crystal	space group	system	lab value	method	remark	result
ordered Mg₀.₅Zn₀.₅O	Pmmn	biaxial ε∥ = +1%, (100) plane	Mg0.5Zn0.5O (alloy, P63mc): band gap = 4.5 eV (film)	MN12-SX	-	computed smallest direct gap 4.747 eV
barium scandium gallium telluride (BaScGaTe₄)	P4̄2m	-	-	DFT-r2SCAN	without LO-TO splitting	highest zone-center phonon frequency 265 cm⁻¹
hafnium iridium silicide (HfIrSi₂)	Pmn2₁	-	-	HSE12s	-	computed band gap 0.00 eV
magnesium gallium tin oxide (MgGa₂SnO₆)	P3̄m1	-	-	SOGGA11	doubtful	mean electronic relative permittivity 3.679; long-wavelength refractive index (mean over directions) 1.918
niobium cobalt silicide (Nb₂CoSi₂)	Immm	-	-	DFT-PBEsol	-	bulk modulus 222 GPa
Mo2Si	I4/mcm	-	-	DFT-r2SCAN	-	formation energy -0.32 eV per atom
zirconium rhodium phosphide (ZrRhP)	F4̄3m	-	-	mBJ	-	hole mass (harmonic mean over directions) 0.364 m_e
lanthanum oxyselenide	P3̄m1	at p = 2 GPa	-	DFT-HSE06	-	computed band gap 3.42 eV
Ruddlesden-Popper RuBa₂O₄	-	-	-	DFT-PBEsol	-	volume 14.7 Å³ per atom
indium gallium aluminum antimonide (In₂Ga₄AlSb₇)	Imm2	-	-	DFT (LDA)	-	volume 29.5 Å³ per atom
lanthanum rhodium germanide (La₂Rh₃Ge)	R3̄m	biaxial ε∥ = -1.5%, (0001) plane	-	HSEsol	-	computed band gap 0.00 eV
ScInAl2N4	R-3m	-2.4% biaxial strain in the (0001) plane	-	DFT-r2SCAN	-	lattice constant a 2.984 Å; lattice constant c 30.33 Å; density 5.746 g/cm³; mean distance to the nearest neighbour 2.096 Å; shortest distance from In to its first shell of neighbours 2.263 Å; longest distance from In to its first shell of neighbours 2.263 Å
BiHg₃ClI₂	Pm	-	-	AM05	-	volume 34.5 Å³ per atom
Al6P2AsSb3	P3m1	-	-	TASK	-	computed smallest direct gap 1.542 eV
hafnium titanium phosphide (Hf₂Ti₂P)	P3̄m1	-	-	DFT-HSE06	-	computed band gap 0.00 eV
sodium strontium lanthanum sulfide (NaSr₂LaS₄)	P2/m	-	-	mBJ	-	hole mass (harmonic mean over directions) 1.284 m_e
cadmium(II) sulfide	R3m	biaxial ε∥ = +0.75%, (0001) plane	-	DFT-HSE06	-	strain normal to the (0001) plane -0.664 %
Ti₃Zr₃Ge₂Si	P6̄2m	-	-	DFT-HSE06	-	computed band gap 0.00 eV
Ti₅Pb intermetallic	Cmmm	-	-	DFT-HSE06	-	volume 18.1 Å³ per atom
Ag₂Cs₂Si₃C	Pmm2	-	-	r²SCAN+D3(BJ)	-	formation energy 0.66 eV per atom
Ca₄CuZn intermetallic	P4/mmm	-	-	DFT-PBEsol	-	volume 28.1 Å³ per atom
rock-salt scandium mononitride	-	-	Debye temperature = 721 K	DFT-r2SCAN	-	longitudinal speed of sound in a polycrystal 10.13 km/s; transverse speed of sound in a polycrystal 6.280 km/s; elastic Debye temperature 914.2 K
iron copper nitride (FeCuN)	P4/nmm	at p = 8 GPa	-	DFT-r2SCAN	-	lattice constant a 2.798 Å; lattice constant c 7.559 Å; density 7.487 g/cm³; mean distance to the nearest neighbour 1.961 Å; shortest distance from Fe to its first shell of neighbours 1.979 Å; longest distance from Fe to its first shell of neighbours 2.166 Å
BaAsO3	R3m	-	-	DFT-PBEsol	-	lowest optical phonon at the zone centre (negative if imaginary) 22.87 cm⁻¹; mean electronic relative permittivity 3.953; long-wavelength refractive index (mean over directions) 1.988